crystal  space group  case  theory  remark  result  experimental value
W3MoS4Te4  P3m1  -3% biaxial strain in the (0001) plane, other dimensions held  r2SCAN+D3(BJ)  -  lowest optical phonon at the zone centre (negative if imaginary) 17.82 cm⁻¹  -
orthorhombic GaAlSc2  Amm2  -  r2SCAN+D3(BJ)-ATM  -  volume 19.6 Å³/atom  -
orthorhombic ZnCaBaTe3  Cmcm  +4.5% shear deformation between [001] and [100]  HSE06  -  calculated smallest direct gap 2.313 eV  -
BF2  P21/c  -  r2SCAN+D3(BJ)  doubtful: two programs disagree under rVV10  volume 12.9 Å³/atom  volume 14.07 Å³/atom (diffraction)
monoclinic Al3In  C2/m  -  HSE06  -  calculated band gap 0.00 eV  -
tetragonal MoCs2OBr5  I4mm  +3% biaxial strain parallel to (001), zero out-of-plane strain  N12-SX  -  calculated band gap 2.34 eV  -
orthorhombic SrSiSn3  Fmm2  -  PBEsol  -  lowest optical phonon at the zone centre (negative if imaginary) 42.59 cm⁻¹  -
CdZnSn  P63mc  on the lattice of MgZnSn  r²SCAN  -  resistivity times mean free path, ρλ (along c) 14.07 10⁻¹⁶ Ω m²  -
cubic perovskite SnCaO3  -  -  HSE06  -  calculated band gap 3.58 eV  SnCaO3 (orthorhombic perovskite, Pnma): band gap 4.4 eV
monoclinic FeV  P21/m  -  revTPSS  not the ground state  net moment 0.66 μB/atom  FeV (CuZn type, Pm-3m): saturation moment per atom 0.49 μB (0 K, ordered state)
tetragonal NiRu3Si2  P-4m2  -  PBEsol  -  Drude plasma energy (mean over directions) 5.649 eV; Drude plasma energy (in the basal plane) 5.812 eV; Drude plasma energy (along c) 5.307 eV; resistivity times mean free path, ρλ (mean over directions) 6.835 10⁻¹⁶ Ω m²; resistivity times mean free path, ρλ (in the basal plane) 6.842 10⁻¹⁶ Ω m²; resistivity times mean free path, ρλ (along c) 6.823 10⁻¹⁶ Ω m²  -
trigonal CuYMgP2  P3m1  -  TASK  -  calculated smallest direct gap 1.896 eV  -